When Li2CuTi (P4/mmm) (at 16 GPa) is calculated with LDA (remark: doubtful), the magnetic moment is 0.0 μ_B/atom.
We ran PBEsol on 6H-SiC (+1.5% biaxial strain in the (0001) plane) and found that its calculated smallest valence-to-conduction band gap at the same k-point is 3.020 eV. As measured, unstrained SiC (cubic, F-43m) has a smallest direct gap of 6.0 eV (300 K).
We ran MACE-MPA-0 (machine-learned potential) on rutile TeO2 and found that its mean atomic volume is 15 Å³ per atom. Measurements on it find a volume of 14.50 Å³/atom (diffraction).
We ran PET-MAD-S 1.6+D3(BJ) (machine-learned potential) on SnCaF4 (#129) and found that its mean atomic volume is 14 Å³ per atom.
When Ti2PbBaO6 (#6) (-1.5% biaxial strain in the (001) plane) is calculated with PET-OMat-S+D3(BJ) (machine-learned potential), the mean atomic volume is 13 Å³ per atom.
When Co2Ir (#12) is calculated with PBE, the density of states N(E) averaged over approximately E_F ± 0.2 eV is 1.438 states/eV per atom, the degree of spin polarisation around E_F is -27.47 % and the largest single-site spin moment (m_max) is 1.699 Bohr magnetons.
When ZrCo6SiGe5 (#183) (+1.5% biaxial strain in the (0001) plane) is calculated with MACE-MPA-0 (machine-learned potential), the strain energy per atom is 6.431 meV/atom and the mean in-plane stress σ_∥ (positive = tensile) is 5.062 GPa.
We ran HSE06@PBE on Sr2BaP2O8 (#166) (+4.5% biaxial strain in the (0001) plane) and found that its calculated smallest valence-to-conduction band gap at the same k-point is 6.742 eV.